Calculated properties

When Bi2SnTe4 in F222 is calculated with PBE, the volume is 36 Å³/atom. We ran PBE on cubic NbSrO3 (+0.75% equibiaxial strain in (110)) and found that its volume is 14 Å³/atom. Measurements on unstrained NbSrO3 (Pnma) find a volume of 13.07 Å³/atom (diffraction). We ran PBE on AgCuCl2 in P3m1 (at 4 GPa) and found that its volume is 21 Å³/atom. When NiPt2Co in P3m1 is calculated with PBEsol, the volume is 13 Å³/atom. When Mo3TiN4 in P-6m2 is calculated with PET-MAD-S 1.6 (machine-learned potential), the volume is 10 Å³/atom. When Mg14AgSb in P-6m2 (+2% uniaxial strain along [0001]) is calculated with SevenNet-l3i5 (machine-learned potential), the volume is 22 Å³/atom. We ran PBE on TiSiC2 in P6_3mc (+3% equibiaxial strain in (0001)) and found that its volume is 12 Å³/atom. When AlInP2 in P-4m2 (-0.8% equibiaxial strain in (001)) is calculated with LDA, the volume is 22 Å³/atom. We ran MACE-MPA-0 (machine-learned potential) on Sn2Au3Ni3 in Amm2 and found that its volume is 16 Å³/atom. When MnTi2AgF10 in Fddd is calculated with PBE+U, the volume is 15 Å³/atom. When ZnMgTe2 in Cm is calculated with SevenNet-0 (machine-learned potential), the volume is 32 Å³/atom. We ran r2SCAN+D3(BJ) on AuO2F6 in P-1 (-3% [100] uniaxial strain) and found that its volume is 12 Å³/atom. Measurements on unstrained AuO2F6 (P-1) find a volume of 13.27 Å³/atom (diffraction). We ran PBEsol on Sn2SiGeO8 in Cmmm (at 4 GPa) and found that its volume is 10 Å³/atom. When Ti2CaSrO6 in P4/mmm (under 8 GPa pressure) is calculated with rigid-ion Morse (force field), the volume is 11 Å³/atom. When HfZnO3 in R3c is calculated with PBEsol, the volume is 11 Å³/atom. We ran PBE on Ga3As2Sb in Imm2 (-2% equibiaxial strain in (100)) and found that its volume is 25 Å³/atom.